DFT results

DFT-LDA gives ordered Mg$_{0.5}$Hg$_{0.5}$Se in I-42d (-2% strain applied along the [001] axis) a lowest zone-centre optic mode frequency (negative when imaginary) of 17.29 cm-1. PET-MAD-S 1.6+D3(BJ) (machine-learned potential) predicts that MgLiFrTeSe in C222$_{1}$ has a lowest zone-centre optic mode frequency (negative when imaginary) of 38.19 cm-1. rVV10 predicts that Sn$_{2}$S$_{3}$ in R-3m has a lowest zone-centre optic mode frequency (negative when imaginary) of 25.70 cm-1. r2SCAN meta-GGA gives chalcopyrite TlAgSe$_{2}$ (ε$_{biax}$ = -2.25% in the (100) plane) a lowest zone-centre optic mode frequency (negative when imaginary) of 19.81 cm-1. PET-OMAD-S (machine-learned potential) predicts that IrCrTa$_{2}$ in P4/mmm ((001) plane strained biaxially by -3.6%, remaining dimensions unchanged) has a lowest zone-centre optic mode frequency (negative when imaginary) of 121.1 cm-1. r2SCAN meta-GGA predicts that In2Ga2AlAs5 in I-4m2 (+0.8% biaxial strain in the (001) plane) has a lowest zone-centre optic mode frequency (negative when imaginary) of 49.95 cm-1. PET-OMat-S (machine-learned potential) predicts that RbCa2TaO5 in Immm has a lowest zone-centre optic mode frequency (negative when imaginary) of 88.60 cm-1, a Tr(κ$_{L}$)/3 at 300 K of 3.076 W m⁻¹ K⁻¹ and a κ$_{l}$,avg (300 K, no isotope scattering) of 3.084 W m⁻¹ K⁻¹. GGA-PBEsol predicts that HfTi$_{4}$ZrN$_{6}$ in P3m1 has a lowest zone-centre optic mode frequency (negative when imaginary) of 95.12 cm-1, an e-ph resistivity at 300 K (I ∥ ab) of 18.93 micro-ohm cm, a phonon-induced electrical resistivity in the c direction at 300 K of 18.13 micro-ohm cm, an e-ph coupling constant of 0.688 and an electron mean free path λ (300 K) of 4.277 nm. GGA-PBEsol predicts that KGeSb in P3m1 has a lowest zone-centre optic mode frequency (negative when imaginary) of 86.07 cm-1, a Tr(κ$_{L}$)/3 at 300 K of 2.481 W m⁻¹ K⁻¹, an in-plane (⊥ c) lattice thermal conductivity at 300 K of 2.726 W m⁻¹ K⁻¹, a c-axis κ$_{lat}$ at 300 K of 1.991 W m⁻¹ K⁻¹ and a κ$_{l}$,avg (300 K, no isotope scattering) of 2.515 W m⁻¹ K⁻¹. PET-OMAD-S (machine-learned potential) gives CdRh$_{5}$ in P4/mmm (+2.4% strain applied along the [110] axis) a lowest zone-centre optic mode frequency (negative when imaginary) of 77.45 cm-1. SevenNet-l3i5 (machine-learned potential) predicts that Al$_{2}$NiRh in Fm-3m has a lowest zone-centre optic mode frequency (negative when imaginary) of 156.8 cm-1. r2SCAN meta-GGA gives scheelite-type WBaO$_{4}$ (ε$_{biax}$ = +3% in the (001) plane) a lowest zone-centre optic mode frequency (negative when imaginary) of 68.61 cm-1, an average electronic part of the relative permittivity of 3.217, a directionally averaged long-wavelength refractive index of 1.794 and a refractive index difference n$_{e}$ − n$_{o}$ of -0.001. When unstrained WBaO4 (I41/a) is measured, the refractive index is 1.84.